Within DFT (PBEsol), Ga2ZnY [P4/mmm] is found to have a ⟨ρλ⟩ (orientational average) of 14.25 10⁻¹⁶ Ω m², an ab-plane ρ × λ of 15.04 10⁻¹⁶ Ω m², a c-axis resistivity scaling figure of merit (ρ0λ) of 12.90 10⁻¹⁶ Ω m², a Hill-averaged Poisson ratio of 0.210, an aggregate compressional wave velocity VP of 4.817 km s⁻¹ and a speed of sound (shear waves, polycrystal) of 2.919 km s⁻¹.

GaIr2Ti [I4/mmm] was studied in MS0, where its atomic volume equals 14 Å^3/atom.

Within r2SCAN+D3(BJ), HfK2TeO6 [Fm-3m] (ε_[001] = -1.2%, uniaxial) is found to have a lowest ω_opt(Γ) (< 0 if imaginary) of 134.3 cm⁻¹, an average electronic part of the relative permittivity of 3.826, an orientationally averaged refractive index in the long-wavelength limit of 1.956 and an optical birefringence (extraordinary minus ordinary) of -0.005.

AlGa5InSb7 [R3m] was studied in rev-vdW-DF2 (remark: doubtful: it includes the strain energy of another functional's geometry), where its heat of formation equals -0.1 eV per atom.

Within DFT (PBEsol), CdSnN2 [I-42d] (on the lattice of CdGeN2) (remark: without LO-TO splitting) is found to have a highest optical phonon frequency at Γ of 795 cm⁻¹.

Pb6SiO8 [F-43m] was studied in DFT (r2SCAN), where its electron effective mass m* equals 0.46 m_e.

Within DFT (r2SCAN), Rb4HFBr2 [P2/m] is found to have an atomic volume of 32 Å^3/atom.

ZnAu2Ni [P4mm] was studied in DFT (r2SCAN), where its density equals 14.69 g cm⁻³ and its average nearest-neighbour interatomic distance equals 2.572 Å.

Within mBJ, Ga2In2S5Se [C2] is found to have a computed energy band gap of 1.3 eV.

Within DFT (PBEsol), BiRb2CsF6 [R3] is found to have an atomic volume of 23 Å^3/atom.

In2Te [R-3m] (P = 2 GPa) was studied in MACE-MPA-0 (machine-learned potential), where its atomic volume equals 30 Å^3/atom.

In3BP4 [Pmm2] was studied in PET-OMAD-S (machine-learned potential) (remark: without LO-TO splitting), where its highest optical phonon frequency at Γ equals 648 cm⁻¹.

Cu2HgGeTe2SSe [Cm] (+2.4% uniaxial strain along [001]) was studied in DFT-LDA, where its atomic volume equals 24 Å^3/atom.

Mg2ZrLi [P4/mmm] (on the lattice of Mg2ZrCu) was studied in mBEEF, where its DOS near EF (about ±0.2 eV) equals 0.788 states/eV per atom and its ⟨vF⟩ equals 4.359 10⁵ m/s.

Within DFT (PBEsol), A15 V3Sb [Pm-3n] is found to have a heat of formation of -0.3 eV per atom.

MgGeN2 (magnesium germanium nitride) [R3m] was studied in AM05 (remark: without LO-TO splitting), where its highest optical phonon frequency at Γ equals 803 cm⁻¹.

PbMnAg2S4 [I-42m] was studied in DFT (r2SCAN), where its DOS near EF (about ±0.2 eV) equals 0.419 states/eV per atom, its electron spin polarization in an energy window around EF equals 69.61 % and its largest on-site spin moment equals 3.636 μ_B.

Sm2BaO3 [P-3m1] was studied in DFT (PBEsol), where its net magnetization equals 1.9 μB/atom.

Within r2SCANh, rock-salt sodium bromide is found to have a computed Eg (direct) of 5.685 eV. Experimentally, it has a band gap of 7.5 eV (NaCl structure).

Within DFT (PBEsol), V3WC4 [Amm2] is found to have a heat of formation of 0.2 eV per atom.

Within DFT-LDA, Li4SrN2 [I41/amd] is found to have a computed Eg (direct) of 1.301 eV.

MoS2 [R-3m] was studied in hybrid DFT (HSE06), where its DOS near EF (about ±0.2 eV) equals 0.361 states/eV per atom and its ⟨vF⟩ equals 4.532 10⁵ m/s.

NaGeP [P6_3mc] was studied in r2SCANh, where its computed energy band gap equals 1.3 eV.

Ru2YSiP [I4mm] (fixed YFe2SiP cell) was studied in DFT (PBEsol) (remark: without LO-TO splitting), where its highest optical phonon frequency at Γ equals 522 cm⁻¹.

CoNiSn4 [P4/mmm] was studied in SevenNet-0 (machine-learned potential), where its atomic volume equals 20 Å^3/atom.

Within DFT (PBEsol), Zn4BeSe3Te2 [Imm2] is found to have a hole conductivity effective mass (directional harmonic mean) of 0.242 m_e, a G_Hill of 29.25 GPa, an E_Hill of 75.61 GPa, a Hill-averaged Poisson ratio of 0.292 and an aggregate compressional wave velocity VP of 4.286 km s⁻¹.

InKCs2Br4 [P2/m] was studied in HISS, where its computed energy band gap equals 4.0 eV.

Within DFT (PBEsol), Ni2Y2Te [P-6m2] is found to have a lowest ω_opt(Γ) (< 0 if imaginary) of 86.39 cm⁻¹.

ZrS2 (zirconium disulfide) [P6_3mc] (ε_[11-20] = +1%, uniaxial) was studied in HSE06+D3 (remark: without LO-TO splitting), where its highest optical phonon frequency at Γ equals 358 cm⁻¹. Experimentally, unstrained ZrS2 (1T trigonal, P-3m1) has a highest zone-centre phonon of 334 cm⁻¹ (300 K, micro-Raman spectroscopy).

Within OFR2, Ta2GeP [Pc] is found to have a heat of formation of -0.5 eV per atom.

Within DFT (r2SCAN), alpha-tungsten carbide (ε_[0001] = +0.8%, uniaxial) (remark: without LO-TO splitting) is found to have a highest optical phonon frequency at Γ of 611 cm⁻¹.

Be2Na2AsP [C2/m] was studied in PET-MAD-S 1.6+D3(BJ) (machine-learned potential), where its B0 equals 49 GPa.